Simulation summary

Cd4Mg3ZnS2Te6 (space group Cm, monoclinic) by DFT (PBEsol) → average volume per atom 30 Å3/atom
CaYLuO4 (space group Cmc21, orthorhombic) by DFT (PBEsol) → average volume per atom 14 Å3/atom
Rb2In2SeS3 (space group Pm, monoclinic) by HSE06 hybrid DFT → average volume per atom 26 Å3/atom
Ti2NiPd3Si2Ge2 (space group C2, monoclinic) by DFT (PBEsol) → average volume per atom 15 Å3/atom
Ag2CdSiSSe3 (space group Cm, monoclinic) by r2SCAN meta-GGA → average volume per atom 25 Å3/atom
Hf4SiC2 (space group Cmcm) by vdW-DF3-opt2 → average volume per atom 15 Å3/atom
scheelite-type CaMoO4 by HSE06 hybrid DFT → average volume per atom 13 Å3/atom; vs experiment: volume 12.98 Å³/atom (diffraction)
ZnTe (space group R-3m, rhombohedral) by DFT-LDA → average volume per atom 26 Å3/atom; vs experiment: ZnTe (F-43m): volume 28.22 Å³/atom (diffraction)
GaAlGe (space group F-43m, cubic) by DFT (PBEsol) → average volume per atom 20 Å3/atom
C15 TaV2 by DFT (PBEsol) → average volume per atom 15 Å3/atom; vs experiment: volume 15.29 Å³/atom (diffraction)
Sr3SiCl2 (space group Immm) by PET-MAD-S 1.6 (machine-learned potential) → average volume per atom 31 Å3/atom
Ba2YO3F (space group P4/nmm, tetragonal) by r2SCAN meta-GGA → average volume per atom 19 Å3/atom